DFT results

We ran r²SCAN+rVV10 on Fe2Pd7 (Fmmm) and found that its cell volume per atom is 14.3 Å³/atom.
We ran LDA on Mg$_{6}$TeS$_{5}$ (Cm) and found that its calculated E$_{gap}$ is 2.41 eV.
We ran r2SCAN on SnRhTiLi (F$\bar{4}$3m) and found that its cell volume per atom is 15.4 Å³/atom.
We ran r²SCAN+rVV10 on InAlO3 (R3m) and found that its formation energy per atom is -2.64 eV/atom.
When zircon-type VLaO$_{4}$ is calculated with HSE03, the calculated minimum direct band gap is 4.289 eV.
We ran PET-OMAD-S (machine-learned potential) on SnMg$_{4}$Se$_{2}$Te$_{3}$ (R3m) and found that its cell volume per atom is 24.5 Å³/atom.
We ran r2SCAN on ordered Hf$_{1.75}$Zr$_{0.25}$O (Cm) and found that its formation energy per atom is -1.89 eV/atom.
We ran LDA on Mg$_{4}$PAsI$_{2}$ (P2/m) and found that its cell volume per atom is 23.1 Å³/atom.
We ran r2SCAN on Cu$_{3}$Ir (I4/mmm) and found that its density of electronic states g(E) within roughly 0.2 eV on either side of the Fermi level is 0.719 states/eV per atom, its average band velocity magnitude at E$_{F}$ is 2.530 10⁵ m/s, its direction-averaged ω$_{p}$ is 3.233 eV, its in-plane Drude plasma frequency is 3.552 eV, its c-axis Drude plasma frequency is 2.474 eV and its ⟨ρλ⟩ (orientational average) is 14.40 10⁻¹⁶ Ω m².
We ran HSE06 on alpha-V$_{2}$O$_{5}$ (Pmmn) (-1.5% (100) biaxial strain) and found that its calculated minimum direct band gap is 3.624 eV. In the lab, unstrained V2O5 (Pmmn) shows a smallest direct gap of 2.3 eV (powder, diffuse reflectance).
We ran HSE06 on PdPt (P$\bar{6}$m2) and found that its formation energy per atom is 0.00 eV/atom.
When TaNi6In (P-6m2) is calculated with PBEsol, the intrinsic resistivity at 300 K is 34.1 μΩ cm.
When SnTe$_{3}$ (P4/mmm) is calculated with r2SCAN, the lowest zone-centre optic mode frequency (negative when imaginary) is 11.41 cm-1.
We ran r2SCAN on AlZr$_{2}$ (I4/mcm) (lattice fixed to that of Zr$_{2}$Si) and found that its density of electronic states g(E) within roughly 0.2 eV on either side of the Fermi level is 0.936 states/eV per atom.
We ran SG4 on Pb$_{2}$CuAs$_{3}$ (Cc) (+1.5% (010) biaxial strain) and found that its density of electronic states g(E) within roughly 0.4 eV on either side of the Fermi level is 0.274 states/eV per atom.
We ran HSE06 on AlSiCN (P3m1) and found that its calculated E$_{gap}$ is 4.44 eV.
We ran PBEsol on TiSc$_{4}$O$_{8}$ (C2/m) (-0.75% (010) biaxial strain) and found that its E(ε) − E(0) is 1.094 meV atom⁻¹ and its average in-plane stress (σ$_{xx}$ + σ$_{yy}$)/2 (tensile > 0) is -1.960 GPa.
When Ga$_{5}$In$_{2}$P$_{3}$As$_{4}$ (R3m) is calculated with LDA, the cell volume per atom is 22.6 Å³/atom.
We ran PBEsol on Ga$_{2}$InScN$_{4}$ (I$\bar{4}$) and found that its formation energy per atom is -0.67 eV/atom.
When CuNb2S5O (P1) is calculated with r2SCAN, the cell volume per atom is 21.3 Å³/atom.
We ran HSE06 on PdPt2Bi2 (R-3m) (+1% biaxial strain in the (0001) plane) and found that its calculated E$_{gap}$ is 0.00 eV.
When Al$_{2}$GaP$_{3}$ (Imm2) is calculated with vdW-DF3-opt2, the calculated minimum direct band gap is 1.880 eV.
When ordered Zr$_{0.5}$Hf$_{0.5}$Ru (P4/mmm) is calculated with r²SCAN+SOC, the formation energy per atom is -0.80 eV/atom.
When CuMoNb$_{2}$ (P4/mmm) is calculated with SCAN, the density of electronic states g(E) within roughly 0.2 eV on either side of the Fermi level is 0.796 states/eV per atom and the average band velocity magnitude at E$_{F}$ is 3.554 10⁵ m/s.
We ran PBEsol on Al$_{2}$ZnO$_{4}$ spinel (Fd$\bar{3}$m) (-2% (110) biaxial strain) and found that its E(ε) − E(0) is 9.690 meV atom⁻¹ and its average in-plane stress (σ$_{xx}$ + σ$_{yy}$)/2 (tensile > 0) is -8.312 GPa.
When GeSi8C (R3m) (at 8 GPa) is calculated with r2SCAN (remark: without LO-TO splitting), the ω$_{max}$(Γ) is 770 cm-1.
When ordered GeSe$_{0.75}$Te$_{0.25}$ (Cmmm) is calculated with LDA, the cell volume per atom is 22.1 Å³/atom.
We ran PBEsol on MoVAs$_{2}$ (P$\bar{3}$m1) and found that its formation energy per atom is -0.41 eV/atom.
When LaFe2Ge2 (I4/mmm) is calculated with r²SCAN+SOC, the calculated E$_{gap}$ is 0.00 eV. As measured, it has a band gap of 0 eV (a metal, no gap).
We ran PBEsol on K$_{3}$Rb$_{3}$TeS$_{2}$Se$_{3}$ (R3) and found that its cell volume per atom is 35.6 Å³/atom.
We ran HSE06 on beta-Ga2Se3 (Cc) (+3% biaxial strain in the (010) plane) and found that its calculated minimum direct band gap is 1.964 eV. Experiment gives unstrained Ga2Se3 (β, Cc) a band gap of 1.98 eV (300 K, electrical).
When ZnCuAuAg (Pmmm) is calculated with rev-vdW-DF2, the formation energy per atom is -0.09 eV/atom.